First-principles data

Formula; Space group; experiment; Theory; Remark; Result
Ca₂Pd₄Sb₃; #64; -; DFT-r2SCAN; -; "absorptive part of the interband relative permittivity at 0.5 eV 69; absorptive part of the interband relative permittivity at 0.75 eV 57; absorptive part of the interband relative permittivity at 1 eV 41; absorptive part of the interband relative permittivity at 1.25 eV 23; absorptive part of the interband relative permittivity at 1.5 eV 16; absorptive part of the interband relative permittivity at 2 eV 11"
NaErP₄O₁₂; #14; -; DFT-r2SCAN; 4f levels left out; "energy above the convex hull 0.0 meV/atom; crystal density 3.76 g/cm^3"
ZnGaAl; Amm2; -; DFT-r2SCAN; -; "bandwidth of hyperbolic dispersion 0.00 eV; absorptive part ε2 of the interband dielectric function averaged from 800 to 2500 nm 61"
Sc2PuBr6; C2/m; -; r²SCAN+rVV10 shifted to the HSE06 gap; -; "n(0) 2.97; electronic dielectric constant 8.81; real refractive index (589 nm) 1.69; long-wavelength refractive-index anisotropy 1.162; optical anisotropy Δn (589 nm) 1.158; direct absorption onset at α = 1 μm⁻¹ 0.65 eV"
SrRh₂GeAs; #107; -; DFT-r2SCAN; -; "real relative permittivity (n² − k²) at 633 nm 2.5; imaginary dielectric function ε2(633 nm) 19"
BaH(OH); #129; -; DFT-r2SCAN; -; "modulus of the oxygen nuclear quadrupole coupling e²Qq/h 7.86 MHz; highest nuclear quadrupole resonance frequency of oxygen 2.36 MHz"
ZnNiTcO₄; #1; -; r²SCAN+U shifted to the HSE06 gap; -; "n(0) 2.36; electronic dielectric constant 5.59; real refractive index (589 nm) 2.50; long-wavelength refractive-index anisotropy 0.316; optical anisotropy Δn (589 nm) 0.399; Abbe number (νd) 11"
LaCuSnS3; Pnma; -; DFT-r2SCAN; -; "energy above the convex hull 59 meV/atom; cohesive energy (E_coh) 4.57 eV per atom; crystal density 5.21 g/cm^3; DFT+SOC formation energy -1.240 eV per atom"
CaZn₃Al₂; #63; -; DFT-r2SCAN; metallic, and in good metals electrons carry most of the heat; "K/G 2.11; longitudinal wave velocity 4.95 km/s; sound velocity vT (shear mode) 2.66 km/s; average sound speed v_avg 2.97 km/s; Debye temperature 335 K; minimum lattice thermal conductivity 0.82 W/mK"
Pb₄SnTeS₄; #160; -; r²SCAN+rVV10 shifted to the HSE06 gap; -; "RI at 589 nm (polarization ⊥ c) 5.27; refractive index at 589 nm for light polarized along c 5.11"
In₂S₃; #36; In2S3 (I41/amd): bulk modulus 63 GPa (powder, high-pressure X-ray diffraction); r²SCAN+rVV10; -; bulk modulus B 40 GPa
SrPdCu₂Ga; #44; -; DFT-r2SCAN; -; "zz component of the Sr electric-field-gradient tensor in its principal axis system -2.04 ×10²¹ V/m²; electric field gradient asymmetry η at the strontium nucleus 0.20; modulus of the strontium nuclear quadrupole coupling e²Qq/h 15.0 MHz; highest nuclear quadrupole resonance frequency of strontium 2.50 MHz; zz component of the Pd electric-field-gradient tensor in its principal axis system 5.91 ×10²¹ V/m²; electric field gradient asymmetry η at the palladium nucleus 0.67"
Ta₂Ni₃Ir₃; #47; -; DFT-r2SCAN; -; "Ta 5d PDOS per atom integrated over occupied states 3.9; normalized first moment of the occupied Ta 5d projected density of states about EF -3.96 eV; Ni 3d PDOS per atom integrated over occupied states 8.8; normalized first moment of the occupied Ni 3d projected density of states about EF -2.28 eV; Ir 5d PDOS per atom integrated over occupied states 8.0; normalized first moment of the occupied Ir 5d projected density of states about EF -3.71 eV"
MoPt9Cu2; P4/mmm; -; DFT-r2SCAN; -; density of states at the Fermi energy 0.97 per eV per atom
C9H6O3OsTe; P21/c; -; r²SCAN+rVV10; -; calculated electronic band gap 3.00 eV
VNiIrGa; #119; -; DFT-r2SCAN; -; density of states at the Fermi level with spin-orbit coupling 0.29 per eV per atom
CsIn₂Bi₂; #139; -; r²SCAN+rVV10; -; "real relative permittivity (n² − k²) at 633 nm 7.5; imaginary dielectric function ε2(633 nm) 17"
Y2Co3Si; R-3m; -; DFT-r2SCAN; -; atomic volume 15.6 Å³/atom
CuAgSn; #71; -; DFT-r2SCAN; -; "average Bader volume per Cu atom 13.4 Å3; average Bader volume per Ag atom 18.9 Å3; average Bader volume per Sn atom 22.2 Å3"
CaAgAu₂Ga₂; #164; -; DFT-r2SCAN; -; "absorption cross section per unit volume of a small sphere in water from 400 to 700 nm 22 μm²/μm³; absorption cross section per unit volume of a small sphere in water from 700 to 1350 nm 4.9 μm²/μm³"
DyNi₄P₂; #136; -; DFT-r2SCAN; -; "Dy 5d PDOS per atom integrated over occupied states 2.5; Ni 3d PDOS per atom integrated over occupied states 8.8; normalized first moment of the occupied Ni 3d projected density of states about EF -2.17 eV; P 3p PDOS per atom integrated over occupied states 3.8; normalized first moment of the occupied P 3p projected density of states about EF -5.02 eV"
Co₂NiPdN; #123; -; DFT-r2SCAN; -; formation energy from the elements -0.01 eV per atom
Tl5Nb2S4Cl9; Immm; -; r²SCAN+rVV10 shifted to the HSE06 gap; -; "index of refraction along a at a wavelength of 589 nm 2.34; index of refraction for b-polarized light (589 nm) 2.32; refractive index at 589 nm for light polarized along c 2.52"
ordered BaPd₃In₀.₅Al₀.₅; #12; -; DFT-r2SCAN; -; "bare Drude plasma energy 3.27 eV; lowest of the three principal unscreened plasma energies 3.03 eV; solar-weighted absorptance of an optically thick sample 47 %; daylight transmittance of a 10 nm film 24 %; bandwidth of hyperbolic dispersion 0.00 eV; absorptive part ε2 of the interband dielectric function averaged from 800 to 2500 nm 23"
Cs₃CuCd₂Cl₉; #164; -; r²SCAN+rVV10; -; magnetic moment 0.07 Bohr magnetons per atom
Mg₂AgIn₈; #123; -; DFT-r2SCAN; -; "absorptive part of the interband relative permittivity at 3 eV 4.8; absorptive part of the interband relative permittivity at 5 eV 1.1"
Y₃Pd₇P₄; #12; -; DFT-r2SCAN; -; formation energy from the elements -1.07 eV per atom
Y₆IrSe₅; #12; -; DFT-r2SCAN; -; atomic volume 24.7 Å³/atom
CsRb₂FeCl₅; #140; -; r²SCAN+U+rVV10; -; calculated minimum vertical gap between the valence and conduction bands 2.97 eV
Ba₂CuMgCr₂F₁₄; #15; -; r²SCAN+U; -; "average Ba Bader charge 1.76 e; average Cu Bader charge 1.45 e; average Mg Bader charge 1.82 e; average Cr Bader charge 2.05 e; average F Bader charge -0.78 e"
K₂Mn₃Te₄; #72; -; r²SCAN+rVV10; -; magnitude of the spin contribution to the manganese magnetic moment in the presence of SOC 4.23 μ_B
Hf₃Mn₂Co₇; #166; -; DFT-r2SCAN; -; "Hf 5d PDOS per atom integrated over occupied states 3.2; normalized first moment of the occupied Hf 5d projected density of states about EF -2.73 eV; Mn 3d PDOS per atom integrated over occupied states 5.8; normalized first moment of the occupied Mn 3d projected density of states about EF -2.41 eV; Co 3d PDOS per atom integrated over occupied states 7.8; normalized first moment of the occupied Co 3d projected density of states about EF -2.61 eV"